Computed values

Experimentally, BaS2Sn (monoclinic, P21/c) has a band gap of 2.4 eV. HSEsol gives monoclinic BaS₂Sn in #6 a calculated bandgap energy of 1.21 eV.
Measurements on unstrained GeO2 (rutile, P42/mnm) find a band gap of 4.68 eV (10 K, optical absorption). GW (G₀W₀@HSE06) gives rutile GeO₂ in #136 (-2% uniaxial deformation along [001]) a calculated bandgap energy of 5.03 eV.
LC-ωPBE predicts that CaPbTi2O6 in Amm2 has a calculated bandgap energy of 8.70 eV.
GW (G₀W₀@HSE06) gives monoclinic F₄H₂Hg in #12 (pressure: 1.5 GPa) a calculated bandgap energy of 6.22 eV.
HSE06 predicts that rhombohedral AsCuGeSe in #160 has a calculated bandgap energy of 0.00 eV.
HSE06 gives Y2PdAg in P4/mmm (+2% biaxial strain in the (110) plane, other dimensions held) a calculated bandgap energy of 0.00 eV.
evGW0@r²SCAN predicts that tetragonal Al₂As₃Ga in #119 (pressure: 3 GPa) has a calculated bandgap energy of 1.62 eV.
r²SCAN+SOC gives monoclinic PbSc in #11 a calculated bandgap energy of 0.00 eV.